First-principles data

hexagonal Lu<sub>5</sub>Ge<sub>3</sub> [P6<sub>3</sub>/mcm] was studied in BLYP, where its atomic volume equals 24 A^3/atom. Experimentally, Na2O2 (P-62m) has a formation enthalpy of -505 kJ/mol (298 K). Within optB88-vdW, Na2O2 [P-62m] is found to have a formation energy of -1.3 eV atom⁻¹. Experiment gives EuOs4Sb12 (Im-3) a = 9.319 Å (filled skutterudite). Within PBE0, skutterudite EuOs4Sb12 is found to have a lattice parameter a of 9.310 angstrom. Within r2SCAN0, Ru2TiSi [Fm-3m] is found to have a calculated min. direct gap of 2.06 eV. In the lab, RuSb2 (Pnnm) shows a volume of 21.05 Å³/atom (diffraction). marcasite-type ruthenium diantimonide [Pnnm] was studied in r2SCAN+D4, where its atomic volume equals 21 A^3/atom. In the lab, CuBaTeF (P4/nmm) shows a = 4.43, c = 9.371 Å (cell quoted from ICSD entry 245624). Within rev-vdW-DF2, tetragonal CuBaTeF [P4/nmm] is found to have a lattice parameter a of 4.423 angstrom and a c of 9.291 angstrom. In the lab, PtFe3 (Pm-3m) shows an ordered moment of 2.7 μB (ordered fcc, for Fe) and an ordered moment of 0.5 μB (Cu3Au type, for Pt, 4.2 K, atomically ordered). L12-ordered PtFe<sub>3</sub> was studied in HSE06+D3, where its spin moment of iron equals 3.31 μB and its spin moment of platinum equals 0.29 μB. In the lab, MoNa3O4Cl (P4/nmm) shows a volume of 16.66 Å³/atom (296 K, diffraction). tetragonal MoNa<sub>3</sub>O<sub>4</sub>Cl [P4/nmm] was studied in vdW-DF3-opt2, where its atomic volume equals 16 A^3/atom. Measurements on CsGeI3 (R3m) find a band gap of 1.63 eV. Within G0W0 from r2SCAN, plus r2SCAN's shift by spin-orbit coupling, rhombohedral cesium germanium triiodide (CsGeI<sub>3</sub>) [R3m] (r2SCAN+rVV10 optimized structure) is found to have a calculated min. direct gap of 1.33 eV. hexagonal RbScSe<sub>2</sub>O<sub>6</sub> [P6<sub>3</sub>mc] was studied in vdW-DF-cx, where its formation energy equals -1.8 eV atom⁻¹. Within hybrid DFT (HSE06), orthorhombic yttrium orthoaluminate is found to have an isotropic shear modulus of 125 GPa, an orientation-averaged Young's modulus of 314 GPa, an isotropic Poisson's ratio of 0.251, an elastic constant C<sub>11</sub> of 321 GPa, an elastic constant C<sub>12</sub> of 140 GPa and an elastic constant C<sub>13</sub> of 131 GPa. zircon-type europium orthovanadate was studied in B3LYP, where its spin moment of europium equals 5.90 μB. As measured, InSb2S4Cl (C2/m) has a volume of 24.32 Å³/atom (293 K, diffraction). monoclinic InSb<sub>2</sub>S<sub>4</sub>Cl [C2/m] was studied in DFT (PBE), where its atomic volume equals 26 A^3/atom. Within MACE-MPA-0 (a learned potential that was trained on PBE), at its own relaxed structure and not DFT's, zinc-blende copper(I) fluoride is found to have a formation energy of -0.8 eV atom⁻¹. Experiment gives TiRu (Pm-3m) a formation enthalpy of -154 kJ/mol (by calorimetry). B2 TiRu [Pm-3m] was studied in rev-vdW-DF2, where its formation energy equals -0.8 eV atom⁻¹. Within DFT (PBE), SeCl4 [C2/c] (remark: it relaxed far from the starting structure) is found to have a lattice parameter a of 18.062 angstrom, a length of lattice vector b of 10.175 angstrom, a c of 17.184 angstrom and a ∠(a, c) of 112.98 °.